DFT results

Formula, Space group, Case, Functional, Remark, Result, experiment
Pt2Si, I4/mmm, +3.6% biaxial strain in the (110) plane, vdW-DF, doubtful: the differences between the cells may be largely numerical noise or rounding; without LO-TO splitting, highest-frequency Γ mode without LO–TO splitting 268 cm^-1, -
K2HgO2, I4/mmm, +1% uniaxial strain along [110], DFT-PBEsol, -, total energy per atom referenced to zero strain 0.194 meV per atom; uniaxial stress (tension positive) 0.440 GPa, -
WSnSe4, P3m1, -, rVV10, -, average volume per atom 25 Å^3/atom, -
Ge4TeS3Se4, P3m1, on the lattice of Pt4TeS3Se4, DFT (LDA), -, electronic DOS in a window of about ±0.4 eV centered on the Fermi energy 0.413 states/eV per atom, -
monoclinic B₄CoFePt₂, Pm, "(100) biaxial strain, ε = -1.6%", DFT (LDA), -, "total energy per atom referenced to zero strain 5.239 meV per atom; average in-plane normal stress (+ tensile, − compressive) -5.992 GPa", -
tetragonal Fe₂Ni₃Pt₃, P4mm, "(001) biaxial strain, ε = +2%", EAM (force field), -, average volume per atom 12 Å^3/atom, -
PtS, P42/mmc, +1.5% biaxial strain in the (001) plane, GFN1-xTB (tight binding), doubtful: it relaxed to a cell whose proportions differ from the given one's by over 8%, average volume per atom 19 Å^3/atom, unstrained PtS (P42/mmc): volume = 18.36 Å³/atom (diffraction)
body-centered tetragonal zinc(II) oxide, -, -, DFT-PBEsol, -, c33 232.2 GPa; c44 31.16 GPa, -